{"formula": "ruthenium zinc silicide (Ru₄ZnSi₃)", "sg": "P4/mmm, No. 123", "xc": "DFT-r2SCAN", "atomic volume [Å3/atom]": 12.5}
{"formula": "platinum silicide (Pt₂Si)", "sg": "P6̄2m, No. 189", "measured": "Pt2Si (I4/mmm): volume 15.49 Å³/atom (diffraction)", "xc": "DFT-r2SCAN", "atomic volume [Å3/atom]": 14.6}
{"formula": "scandium nickel silicide (ScNi₄Si)", "sg": "P6̄m2, No. 187", "xc": "DFT-r2SCAN", "atomic volume [Å3/atom]": 12.7}
{"formula": "zirconium cobalt phosphide (Zr₄CoP)", "sg": "P4/mcc, No. 124", "xc": "DFT-r2SCAN", "atomic volume [Å3/atom]": 18.6}
{"formula": "Ba₄Mn₃HfP₈O₃₂", "sg": "C2/m, No. 12", "xc": "r2SCAN+U", "atomic volume [Å3/atom]": 13.5}
{"formula": "Fe-Co-Cu-Ga compound Fe₁₅Co₁₂Cu₂Ga₃", "sg": "P4̄m2, No. 115", "xc": "DFT-r2SCAN", "atomic volume [Å3/atom]": 11.7}
{"formula": "cubic In₂Ge₂O₇", "measured": "In2Ge2O7 (C2/m): volume 12.54 Å³/atom (diffraction)", "xc": "DFT-r2SCAN", "atomic volume [Å3/atom]": 10.5}
{"formula": "magnesium zinc oxide (MgZn₅O₆)", "sg": "Cm, No. 8", "xc": "DFT-r2SCAN", "atomic volume [Å3/atom]": 11.8}
{"formula": "nickel palladium germanide (Ni₂PdGe₂)", "sg": "I4/mmm, No. 139", "xc": "DFT-r2SCAN", "atomic volume [Å3/atom]": 15.1}
{"formula": "lithium tungsten oxide (Li₂W₂O₇)", "sg": "P2₁/c, No. 14", "measured": "Li2W2O7 (P-1): volume 12.26 Å³/atom (diffraction)", "xc": "DFT-r2SCAN", "atomic volume [Å3/atom]": 12.5}
{"formula": "NbTeI", "sg": "C2/m, No. 12", "xc": "r2SCAN+D4", "atomic volume [Å3/atom]": 29.6}
{"formula": "SrLa3Mn2Ta2O12", "sg": "P1", "xc": "DFT-r2SCAN", "atomic volume [Å3/atom]": 13.2}
{"formula": "Ni-Rh-Ga compound NiRhGa₂", "sg": "Fm3̄m, No. 225", "xc": "DFT-r2SCAN", "atomic volume [Å3/atom]": 12.9}
{"formula": "rubidium titanium nitride (RbTi₂N₃)", "sg": "Cmc2₁, No. 36", "xc": "r2SCANh", "atomic volume [Å3/atom]": 14.8}
{"formula": "lutetium gold oxide (LuAu₃O₆)", "sg": "P3₁21, No. 152", "xc": "DFT-r2SCAN", "atomic volume [Å3/atom]": 13.8}
{"formula": "LaLiGeS₃", "sg": "Pnma, No. 62", "xc": "r2SCAN+rVV10", "atomic volume [Å3/atom]": 21.0}